Computed values

[MACE-MPA-0 (machine-learned potential)] Ga5Al3N7Sb (P3m1, no. 156): lowest optical phonon frequency at Γ (imaginary shown as negative) = 37.72 cm^-1
[MACE-MPA-0 (machine-learned potential)] Mn2Fe2PdNi (P2/m): lowest optical phonon frequency at Γ (imaginary shown as negative) = 81.26 cm^-1
[SevenNet-l3i5 (machine-learned potential)] Cs2NaZnF6 (Fm-3m, no. 225), external pressure of 8 GPa: lowest optical phonon frequency at Γ (imaginary shown as negative) = 77.70 cm^-1
[HSE] BaCdSe2O6 (R-3, no. 148): lowest optical phonon frequency at Γ (imaginary shown as negative) = 64.58 cm^-1
[PET-OMat-S (machine-learned potential)] ZrTi2N3 (P4/nmm): lowest optical phonon frequency at Γ (imaginary shown as negative) = 107.0 cm^-1
[r²SCAN] rocksalt BaO (Fm-3m, no. 225), -1% (001) biaxial strain: lowest optical phonon frequency at Γ (imaginary shown as negative) = 72.33 cm^-1, isotropic average of the lattice thermal conductivity tensor at 300 K = 3.918 W/m-K, basal-plane (⊥ c) lattice thermal conductivity at T = 300 K = 3.995 W/m-K, c-axis κ_lat at 300 K = 3.763 W/m-K, average κL at 300 K (isotopically pure) = 3.925 W/m-K [experimental value: unstrained BaO (Fm-3m): thermal conductivity 3 W/(m K) (300 K, experimental value quoted from Landolt-Börnstein)]
[GGA-PBEsol] CdHg2SeTe2 (I-4m2): lowest optical phonon frequency at Γ (imaginary shown as negative) = 21.03 cm^-1
[r²SCAN] PdPt2Pb2 (R-3m, no. 166): lowest optical phonon frequency at Γ (imaginary shown as negative) = 70.04 cm^-1
[GGA-PBEsol] La2Co4ZnGe3 (P-4m2, no. 115): lowest optical phonon frequency at Γ (imaginary shown as negative) = 81.53 cm^-1
[rVV10] Hg3Sb2I2 (P-1, no. 2) (remark: doubtful: it relaxed to a cell whose proportions differ from the given one's by over 8%): lowest optical phonon frequency at Γ (imaginary shown as negative) = 14.86 cm^-1
[GGA-PBEsol] AgGaSO5 (C2/c, no. 15): lowest optical phonon frequency at Γ (imaginary shown as negative) = 42.81 cm^-1, average ε∞ = 3.684, static refractive index n(0) averaged over directions = 1.919
[r²SCAN] IrSnTe (P21/c), -4.5% biaxial strain in the (001) plane, other dimensions held: lowest optical phonon frequency at Γ (imaginary shown as negative) = 71.68 cm^-1
[HSE] Ti4Ag3Hg (I4/mmm): lowest optical phonon frequency at Γ (imaginary shown as negative) = 81.21 cm^-1
[GGA-PBEsol] AlBAs2 (R3m), at 5 GPa: lowest optical phonon frequency at Γ (imaginary shown as negative) = 45.74 cm^-1
[PBE0] Mg2ZnCdHf2O8 (Imm2), on the lattice of Mg2ZnCdPt2O8: lowest optical phonon frequency at Γ (imaginary shown as negative) = 72.96 cm^-1
[GGA-PBEsol] Ca2Fe2OS2F2 (I4/mmm, no. 139): lowest optical phonon frequency at Γ (imaginary shown as negative) = 91.43 cm^-1
[GGA-PBEsol] In3GaSeS3 (Pm, no. 6), -1% (001) biaxial strain (remark: doubtful: it relaxed to a cell whose proportions differ from the given one's by over 8%): lowest optical phonon frequency at Γ (imaginary shown as negative) = 43.18 cm^-1
[HSE06+D3(BJ)] LiSO3F (C2/m, no. 12), -1.5% (001) biaxial strain: lowest optical phonon frequency at Γ (imaginary shown as negative) = -26.95 cm^-1
[r²SCAN+D3(BJ)] TiF (R-3m, no. 166), external pressure of 6 GPa: lowest optical phonon frequency at Γ (imaginary shown as negative) = 151.1 cm^-1
[GGA-PBEsol] CaF2-type PtAl2: lowest optical phonon frequency at Γ (imaginary shown as negative) = 238.9 cm^-1
[HSE12s] BaMgB2O5 (C2), -1% biaxial strain in the (100) plane: lowest optical phonon frequency at Γ (imaginary shown as negative) = 113.3 cm^-1
[PET-OMat-S+D3(BJ) (machine-learned potential)] stannite Cu2CdGeTe4, +1.6% strain along [001], no Poisson relaxation: lowest optical phonon frequency at Γ (imaginary shown as negative) = 33.98 cm^-1
[HSE] LaPdSi (I4_1md, no. 109): lowest optical phonon frequency at Γ (imaginary shown as negative) = 74.16 cm^-1
[HSE] Zn5S2SeTe2 (Cm, no. 8), -1% (001) biaxial strain: lowest optical phonon frequency at Γ (imaginary shown as negative) = 51.50 cm^-1